Zr2ZnAl [P4/mmm] was studied in r2SCAN meta-GGA, where its volume equals 18.7 Å³/atom.

Within DFT (PBEsol), YCo2P2 [I4/mmm] (-2.4% biaxial strain in the (100) plane) is found to have a volume of 12.9 Å³/atom.

Within DFT (PBEsol), Ba3As2P4N8O6 [P-1] (uniaxially strained by +2.4% along [001]) is found to have a volume of 13.7 Å³/atom.

the Mg-Cd-Pt-Au compound MgCd5Pt4Au2 [I4/mmm] was studied in DFT (PBEsol), where its volume equals 16.9 Å³/atom.

AgAlSTe [Cc] was studied in rev-vdW-DF2, where its volume equals 26.0 Å³/atom.

Within HSE06 hybrid DFT, Zn5Se2Te3 [I-4m2] is found to have a volume of 26.6 Å³/atom.

CuInSb [P3m1] was studied in DFT (PBEsol), where its volume equals 21.9 Å³/atom.

Within r2SCAN meta-GGA, TeS [P1] (remark: doubtful: it relaxed to a cell whose proportions differ from the given one's by over 8%) is found to have a volume of 30.3 Å³/atom.

Within r2SCAN meta-GGA, the titanium silver boride Ti2AgB2 [Cmmm] is found to have a volume of 11.9 Å³/atom.

Within r2SCAN meta-GGA, TiCu2Al2 [I4/mmm] is found to have a volume of 14.0 Å³/atom.

Na2AcYS4 [P2/m] (at 6 GPa) was studied in DFT (PBEsol), where its volume equals 21.8 Å³/atom.

AlGeTe2 [R-3m] was studied in MACE-MPA-0 (machine-learned potential), where its volume equals 26.0 Å³/atom.

Y2SbSe [P4/mmm] was studied in HSE06 hybrid DFT, where its volume equals 26.8 Å³/atom.

SiGe [P3m1] ((0001) in-plane biaxial strain of +1.5%) was studied in GFN1-xTB (tight binding), where its volume equals 23.7 Å³/atom.

Within HSE06 hybrid DFT, Ag2GeSSe2 [Cmc21] is found to have a volume of 24.8 Å³/atom.

bismuth sulphide [R-3c] (uniaxially strained by +1.6% along [0001]) was studied in r2SCAN meta-GGA, where its volume equals 27.9 Å³/atom. Measurements on unstrained Bi2S3 (Pnma) find a volume of 25.35 Å³/atom (diffraction).

Within r2SCAN meta-GGA, Ti3LiAl2 [Cmmm] is found to have a volume of 16.1 Å³/atom.

the Re-Ag compound ReAg8 [I4/mmm] was studied in MACE-MPA-0 (machine-learned potential), where its volume equals 17.7 Å³/atom.

Within PET-OMAD-S (machine-learned potential), Ca2Ti2SnSiO10 [C2] is found to have a volume of 12.3 Å³/atom.

Within HSE06 hybrid DFT, Cr2Ni [Fmmm] is found to have a volume of 10.8 Å³/atom.

ZnSeF [C2] was studied in MACE-MPA-0+D3(BJ) (machine-learned potential), where its volume equals 20.1 Å³/atom.

the Pd-In compound Pd3In [Pm-3m] was studied in optB86b-vdW, where its volume equals 16.0 Å³/atom.

chalcopyrite CuBS2 was studied in PET-OMat-S (machine-learned potential), where its volume equals 14.2 Å³/atom.

scandium orthovanadate [C2/m] was studied in r2SCAN+D3(BJ), where its volume equals 12.5 Å³/atom. In the lab, ScVO4 (I41/amd) shows a volume of 11.72 Å³/atom (diffraction).